Al2Ti6C in Fm-3m, #225 by LDA → density of states within about 0.2 eV of the Fermi level 1.423 states/eV per atom, spin polarisation near the Fermi level -15.62 %, largest spin moment on one atom 0.232 μB
Au2YbSi2, (100) film, about 11 Å thick by SCAN+rVV10 → density of states within about 0.2 eV of the Fermi level 0.399 states/eV per atom
CuGeP2, (110) film, about 8 Å thick (on the ordered crystal's own axes) by SOGGA → calculated band gap 0.00 eV
scheelite-type MoCaO4 by HSE03 → calculated widest gap near the Fermi level 4.800 eV, calculated gap between filled and empty levels 4.800 eV [observed: band gap 4.76 eV (single crystal, optical absorption edge)]
SnMoPtSe6 in Cm by r²SCAN (remark: doubtful: it includes the strain energy of another functional's geometry) → energy of formation -0.37 eV per atom
SbSe2, sheet by LDA → electron affinity 4.30 eV
chalcopyrite SnZnP2 in I-42d, #122, Ti atom occupying a Zn lattice site, 1 in 8 by PBEsol+SOC → net spin moment of the cell 1.956 μB, largest spin moment on one atom 1.095 μB, largest orbital moment on one atom, in size 0.027 μB
YPt2Ga, (10-10) film, about 11 Å thick (on the ordered crystal's own axes), with Au for the outermost Pt by WC → work function 3.43 eV
ordered MgSe0.5Te0.5 in I-42d, #122 by SCAN+rVV10 → volume 29.4 Å³ per atom
CuAu3Mg4 in R-3m, #166, (11-20) surface, 11.4 Å film by BLYP (remark: doubtful: it includes the strain energy of another functional's geometry) → surface energy 0.72 J/m²
WSi in P4/nmm, #129 by r²SCAN → lattice constant a 3.167 Å, lattice constant c 5.578 Å
Cu5Ru in C2/m, #12, (100) surface, 11.5 Å film by optB88-vdW → density of states within about 0.2 eV of the Fermi level 0.514 states/eV per atom
Cu4PtCo in P-3m1, #164 by PBEsol+DMFT → calculated band gap 0.00 eV
Hg2Cd2S3Te in Pm, #6, Cu atom occupying a Hg lattice site (next to 3 S and 1 Te), 1 in 8 by MACE-MPA-0 (machine-learned potential) → substitution energy 0.11 eV
Sc4SbS3 in P6_3/mmc, #194 by r²SCAN+rVV10 → density of states within about 0.4 eV of the Fermi level 0.467 states/eV per atom
Pb3Sn2SeTe4 in I4/mmm by LDA → energy of formation -0.33 eV per atom
GaIn2BP4 in Pmm2, #25 by AM05 (remark: doubtful: it includes the strain energy of another functional's geometry) → energy of formation -0.10 eV per atom
Sc5SeS5 in P-1, #2, (010) surface, 5.5 Å film by WC (remark: doubtful: it includes the strain energy of another functional's geometry) → surface energy 1.70 J/m²
Rh4FeSi2 in R-3m, #166, (10-11) surface, 10.4 Å film by GGA-PBEsol → surface energy 2.29 J/m²
NbNaRb2OF5 in I4mm, #107, neutral F vacancy (4-fold site), 30-atom cell, from the pure elements by WC (remark: doubtful: it includes the strain energy of another functional's geometry) → defect formation energy 6.21 eV
Co2CaSi2N in I4/mmm, #139 by GGA-PBEsol → elastic constant C33 333.5 GPa, elastic constant C44 62.07 GPa, Poisson's ratio (Hill average) 0.335, longitudinal speed of sound in a polycrystal 7.029 km/s, transverse speed of sound in a polycrystal 3.505 km/s, elastic Debye temperature 493.2 K
CoRuLaB2 in I-4m2, #119, (100) surface, 7.5 Å film by r²SCAN → density of states within about 0.2 eV of the Fermi level 0.486 states/eV per atom
Heusler AlCo2Ta, (110) surface, 6.2 Å film by SevenNet-l3i5 (machine-learned potential) → surface energy 1.85 J/m²
CoPt4 in R-3m, (10-11) surface, 9.4 Å film by r²SCAN → density of states within about 0.2 eV of the Fermi level 1.084 states/eV per atom, spin polarisation near the Fermi level -21.48 %, largest spin moment on one atom 2.276 μB
Sc5Pd4Ge6 in C2/m by r²SCAN → density of states within about 0.4 eV of the Fermi level 0.299 states/eV per atom
Mo3VSe8 in Pmm2, S substituting for Se (site 2 of 4), 6.25% S by r²SCAN+D3(BJ) → density of states within about 0.4 eV of the Fermi level 0.328 states/eV per atom
AlCuV in P4/nmm, #129, W atom occupying a vanadium lattice site, 1 in 8 by OFR2 (remark: doubtful: it includes the strain energy of another functional's geometry) → substitution energy 0.30 eV
Fe2AlSi in P4/mmm, (110) surface, 3.9 Å film by r²SCAN+SOC → net moment 1.18 μB per atom
CrPrO4 in I4_1/amd, #141 by SOGGA → calculated band gap 0.00 eV
Pt5W in R32, #155, neutral W antisite on the Pt site (next to 9 Pt and 3 W), 24-atom cell by LDA → density of states within about 0.4 eV of the Fermi level 0.906 states/eV per atom
Sr3Ni3Ga4 in R3m, (11-20) surface, 20.5 Å film by PET-OMat-S (machine-learned potential) → surface energy 0.84 J/m²
HgBa2AsSb in P2_1/m, #11 by HSE06 → calculated band gap 0.74 eV